## Mg2Pd3Sb (P-3m1)
r²SCAN results
theoretical density: 8.178 g/cm^3
mean NN distance: 2.746 Å
cell parameter a: 4.544 Å
c lattice constant: 5.561 Å
average distance from the Sb site to its 8 nearest neighbors: 2.786 Å

## LaYPtGe (Amm2)
optB88-vdW results
computed energy gap: 0.00 eV

## Ge2ZnS2Te (P3m1)
PET-OMAD-S (machine-learned potential) results
E_form: -0.27 eV per atom

## ZrZnCu (P-6m2), on the lattice of ZrAuCu
r2SCAN+rVV10 results
computed energy gap: 0.00 eV

## TeS2 (Fdd2)
r²SCAN results
remark: without LO-TO splitting
highest optical phonon frequency at Γ: 360 cm-1

## tetragonal Pd₃TiZn₂ (P4/mmm)
r²SCAN results
theoretical density: 9.555 g/cm^3
mean NN distance: 2.658 Å
cell parameter a: 2.875 Å
c lattice constant: 10.47 Å
average distance from the Ti site to its 12 nearest neighbors: 2.800 Å

## Zn3IrAu2 (P4/mmm)
RPA@r2SCAN results
E_form: -0.26 eV per atom

## B6NP5 (P3m1)
r2SCAN-L results
effective mass of electrons: 0.36 m₀

## trigonal CdCl₂H₂O₂Pb (P3m1)
TPSS results
E_form: -1.07 eV per atom

## orthorhombic Ba₂Bi₂O₅ (Ima2), constrained to the Ba₂In₂O₅ lattice
PBEsol results
mean NN distance: 2.245 Å
average distance from the Bi site to its first coordination shell: 2.217 Å

## rhombohedral Br₂Sr₂Te (R3̄m), +2.25% [0001] uniaxial strain, lateral dimensions fixed
DD-RSH-CAM results
computed lowest direct bandgap: 5.119 eV

## Mg4Pd3In (P4/mmm)
r²SCAN results
theoretical density: 6.450 g/cm^3
mean NN distance: 2.773 Å
cell parameter a: 4.464 Å
c lattice constant: 6.864 Å
average distance from the Pd site to its first coordination shell: 2.880 Å

## trigonal MoSe₃TeZr (P3m1), at a pressure of 1 GPa
rVV10 results
lowest zone-center optical phonon frequency (negative if imaginary): 20.76 cm-1

## trigonal GaIn₂NSb₂ (P3m1)
PBEsol results
Debye temperature from elastic wave velocities: 212.8 K

## BeSnPAs (Cc)
PET-OMat-S (machine-learned potential) results
volume per atom: 21.4 A^3/atom

## TiPtAuZn (I-4m2)
r2SCAN+rVV10 results
average DOS within approximately ±0.2 eV of the Fermi level: 0.672 states/eV per atom
mean Fermi speed: 4.473 10⁵ m/s

## CuF3 (C2/m)
HSE06+D3(BJ) results
largest local spin magnetic moment μ_spin: 1.285 μB

## orthorhombic Al₂InSb₃ (Pmn2₁)
r²SCAN results
volume per atom: 31.3 A^3/atom

## Ge-IV
PBEsol results
volume per atom: 20.9 A^3/atom
measured: Ge (Fd-3m): volume 22.64 Å³/atom (298 K, diffraction)

## tetragonal Cu₅F₈In (I4̄)
PBEsol results
E_form: -1.29 eV per atom

## monoclinic ordered Mg₀.₂₅Cd₀.₅Hg₀.₂₅Te (Pm)
PBE0 results
K0: 40 GPa

## monoclinic AuO₃Se (P2₁/m)
MACE-MPA-0 (machine-learned potential) results
remark: doubtful: it relaxed to a cell whose proportions differ from the given one's by over 8%; without LO-TO splitting
highest optical phonon frequency at Γ: 706 cm-1

## rhombohedral MgSe₂ (R3̄m), +1.2% isotropic strain within the (0001) plane
PBEsol results
remark: without LO-TO splitting
highest optical phonon frequency at Γ: 274 cm-1

## rhombohedral BrH₃S (R3m), uniaxial strain ∥ [11̄00]: -1.5%
HSE06+D3 results
volume per atom: 15.8 A^3/atom